## tetragonal Ba<sub>2</sub>ZrTiN<sub>4</sub> (P4mm, tetragonal)
PBEsol results
remark: without LO-TO splitting
maximum zone-center phonon frequency (no LO-TO splitting): 767 cm⁻¹

## orthorhombic InGa<sub>5</sub>Sb<sub>6</sub> (Pmm2, orthorhombic)
PET-OMat-S (machine-learned potential) results
remark: without LO-TO splitting
maximum zone-center phonon frequency (no LO-TO splitting): 207 cm⁻¹

## AuCoS2 (R-3m)
SevenNet-l3i5 (machine-learned potential) results
remark: without LO-TO splitting
maximum zone-center phonon frequency (no LO-TO splitting): 451 cm⁻¹

## monoclinic Li<sub>2</sub>GaScO<sub>4</sub> (P2/m, monoclinic)
r2SCAN results
remark: without LO-TO splitting
maximum zone-center phonon frequency (no LO-TO splitting): 604 cm⁻¹

## monoclinic magnesium pyrovanadate (Mg<sub>2</sub>V<sub>2</sub>O<sub>7</sub>) (C2/m, monoclinic)
PBEsol results
remark: without LO-TO splitting
maximum zone-center phonon frequency (no LO-TO splitting): 909 cm⁻¹

## monoclinic Cu<sub>2</sub>HgSnSTe<sub>3</sub> (Cm, monoclinic), P = 1.5 GPa
PBEsol results
remark: without LO-TO splitting
maximum zone-center phonon frequency (no LO-TO splitting): 300 cm⁻¹

## Ta3WCo2 (Fmm2), +1.5% biaxial strain in the (001) plane
HSE06 results
remark: without LO-TO splitting
maximum zone-center phonon frequency (no LO-TO splitting): 345 cm⁻¹

## orthorhombic Ca<sub>3</sub>SeTe<sub>2</sub> (Immm, orthorhombic)
vdW-DF3-opt2 results
remark: without LO-TO splitting
maximum zone-center phonon frequency (no LO-TO splitting): 196 cm⁻¹

## monoclinic MgZn<sub>3</sub>S<sub>2</sub>Te<sub>2</sub> (C2, monoclinic), uniaxial strain ε = +0.8% along [100]
r2SCAN results
remark: without LO-TO splitting
maximum zone-center phonon frequency (no LO-TO splitting): 348 cm⁻¹

## hexagonal Zr<sub>3</sub>Ti<sub>3</sub>CuSe<sub>2</sub> (P-62m, hexagonal)
SevenNet-0 (machine-learned potential) results
remark: without LO-TO splitting
maximum zone-center phonon frequency (no LO-TO splitting): 211 cm⁻¹

## tetragonal Au<sub>2</sub>In<sub>2</sub>BiSb (P-4m2, tetragonal), +3% equibiaxial strain in (001)
HSE06 results
remark: without LO-TO splitting
maximum zone-center phonon frequency (no LO-TO splitting): 130 cm⁻¹

## tetragonal RuIn<sub>3</sub> (P4<sub>2</sub>/mnm, tetragonal), shear strain of +1.2% between the [001] and [110] directions
r2SCAN results
remark: without LO-TO splitting
maximum zone-center phonon frequency (no LO-TO splitting): 246 cm⁻¹

## cubic NbCoPb (F-43m, cubic), at the lattice parameters of NbIrPb
r2SCAN results
remark: without LO-TO splitting
maximum zone-center phonon frequency (no LO-TO splitting): 181 cm⁻¹

## B31 nickel monosilicide, +1% equibiaxial strain in (100)
PET-OMAD-S (machine-learned potential) results
remark: without LO-TO splitting
maximum zone-center phonon frequency (no LO-TO splitting): 403 cm⁻¹
experiment: NiSi (Pnma): highest zone-centre phonon = 398 cm⁻¹ (film, Raman scattering at room temperature)

## CaAl2Bi2 (R-3m)
r2SCAN results
remark: without LO-TO splitting
maximum zone-center phonon frequency (no LO-TO splitting): 401 cm⁻¹

## monoclinic Y<sub>6</sub>C<sub>3</sub>Se<sub>2</sub>S (C2/m, monoclinic), P = 1.5 GPa
PBEsol results
remark: without LO-TO splitting
maximum zone-center phonon frequency (no LO-TO splitting): 462 cm⁻¹

## rhombohedral LiAgTa<sub>2</sub>S<sub>6</sub> (R3, rhombohedral)
PBEsol results
remark: without LO-TO splitting
maximum zone-center phonon frequency (no LO-TO splitting): 454 cm⁻¹

## CaYS2 (P4/mmm)
vdW-DF3-opt2 results
remark: without LO-TO splitting
maximum zone-center phonon frequency (no LO-TO splitting): 304 cm⁻¹

## trigonal CaAu<sub>2</sub>AgZn<sub>2</sub> (P-3m1, trigonal)
MACE-MPA-0 (machine-learned potential) results
remark: without LO-TO splitting
maximum zone-center phonon frequency (no LO-TO splitting): 155 cm⁻¹

## trigonal CsKNaSb (P-3m1, trigonal), uniaxial strain ε = -4.5% along [11-20]
HSE06 results
remark: without LO-TO splitting
maximum zone-center phonon frequency (no LO-TO splitting): 167 cm⁻¹

## Ca2RhGaN (P4/mmm)
r2SCAN results
remark: without LO-TO splitting
maximum zone-center phonon frequency (no LO-TO splitting): 729 cm⁻¹

## B1 yttrium nitride, shear strain of +1.2% between the [001] and [110] directions
rVV10 results
remark: without LO-TO splitting
maximum zone-center phonon frequency (no LO-TO splitting): 189 cm⁻¹

## Hf2WIn (P4/mmm)
HSE06 results
remark: without LO-TO splitting
maximum zone-center phonon frequency (no LO-TO splitting): 176 cm⁻¹

## trigonal LiYSTe (P3m1, trigonal)
HSE06 results
remark: without LO-TO splitting
maximum zone-center phonon frequency (no LO-TO splitting): 373 cm⁻¹